Simulation summary

Formula & Symmetry & Case & Method & Remark & Result & experiment \\
\hline
Sn2Si3Ge5 & Imm2 & - & SevenNet-0 (machine-learned potential) & without LO-TO splitting & maximum zone-center phonon frequency (no LO-TO splitting) 337 1/cm & - \\
WTeReO9 & P3m1 & - & PBEsol & - & mean atomic volume 13.6 A^3/atom & - \\
aluminum ruthenium nitride AlRuN2 & R-3m & - & PET-MAD-S 1.6 (machine-learned potential) & - & formation energy -0.39 eV per atom & - \\
CoNi3GeSi3 & Pm & biaxially strained by +1% in the (010) plane & LDA & - & computed energy band gap 0.00 eV & - \\
ordered GaSe0.875S0.125 & P3m1 & - & PET-MAD-S 1.6+D3(BJ) (machine-learned potential) & - & mean atomic volume 24.0 A^3/atom & - \\
BaSrHfZrO6 & P4/nmm & - & PBE0@PBE & - & computed direct gap Eg,dir 5.971 eV & - \\
Mo-Co compound MoCo3 & Pm-3m & - & PBEsol & - & mean atomic volume 11.1 A^3/atom & MoCo3 (P63/mmc): volume 11.69 Å³/atom (diffraction) \\
Pt2PdCoSi4 & Pm & - & revTPSS & - & average DOS within approximately ±0.2 eV of the Fermi level 0.272 states/eV per atom & - \\
WTi3O8 & C2/m & - & LDA & doubtful & mean atomic volume 10.4 A^3/atom & - \\
zirconium iron carbide ZrFe2C & Fm-3m & with the lattice vectors of TiFe2C & PBEsol & - & ⟨dNN⟩ 2.305 Å; mean distance between the zirconium site and the 8 closest atoms 2.305 Å & - \\
GaBNSb & P-6m2 & - & r2SCAN+D3(BJ) & - & formation energy 0.60 eV per atom & - \\
MgGePb2N4 & Aem2 & - & PET-OMat-S (machine-learned potential) & - & formation energy 0.17 eV per atom & - \\
Sn3Se4Te2 & P-3m1 & - & rev-vdW-DF2 & - & average DOS within approximately ±0.2 eV of the Fermi level 0.277 states/eV per atom & - \\
Ni2In-type Cu2In & - & at 10 GPa & PBEsol+SOC & - & average DOS within approximately ±0.2 eV of the Fermi level 0.169 states/eV per atom & - \\
α-gallium orthophosphate & P3_121 & biaxially strained by +2.4% in the (0001) plane & PBE+D3 & - & computed energy band gap 4.81 eV & unstrained GaPO4 (P3121): band gap 7.1 eV \\
Mg2SnSe3 & Immm & - & MACE-MPA-0+D3(BJ) (machine-learned potential) & without LO-TO splitting & maximum zone-center phonon frequency (no LO-TO splitting) 236 1/cm & - \\